DFT results

Crystal & Symmetry & Case & Method & Result & experiment \\
\hline
FeCo & Fd-3m, #227 & - & r2SCAN & net magnetic moment μ 2.3 μ_B/atom & FeCo (Pm-3m): net moment = 2.42 μB/atom (at room temperature, by vibrating sample magnetometry, on an annealed powder) \\
RhPdCu$_{3}$Be$_{5}$ & R3m, #160 & - & HSE06+D3 & atomic volume 10 Å³/atom & - \\
Sc$_{39}$N$_{34}$ & P-3m1, #164 & - & r2SCAN & net magnetic moment μ 0.0 μ_B/atom & - \\
Li$_{3}$LaN$_{2}$ & I-42d, #122 & - & r2SCAN & atomic volume 13 Å³/atom & - \\
NaCuTiO$_{3}$(111) slab & C2/m, #12 & - & r2SCAN & E$_{surf}$ 0.5 J m⁻² & - \\
Ca$_{3}$La$_{2}$Ni$_{7}$ & P-3m1, #164 & - & r²SCAN+rVV10 & atomic volume 22 Å³/atom & - \\
In2GaAs3 & I-4m2 & - & r2SCAN & atomic volume 27 Å³/atom & - \\
BaAl$_{5}$Si$_{2}$ & P4/mmm, #123 & - & PBEsol & volumetric mass density 3.33 g cm⁻³; E$_{compound}$ − E$_{competing}$ phases 110 meV atom⁻¹; density of states at the Fermi level 0.48 per eV per atom & - \\
Sm2WC2 & P42/mnm & (113) surface & r2SCAN & E$_{surf}$ 1.5 J m⁻² & - \\
Hf$_{3}$Si$_{2}$S & Pmmn, #59 & - & r2SCAN & bulk modulus B$_{0}$ 151 GPa & - \\
Sr$_{2}$LaCuNi$_{2}$Te$_{2}$O$_{12}$ & P2$_{1}$, #4 & - & r²SCAN+U & net magnetic moment μ 0.0 μ_B/atom & - \\
Ba$_{3}$CaMgSi$_{2}$N$_{6}$ & Cc, #9 & - & HSE06 & calculated smallest direct band-gap energy E$_{g}$,dir 2.97 eV; calculated SOC-corrected band gap 2.86 eV & - \\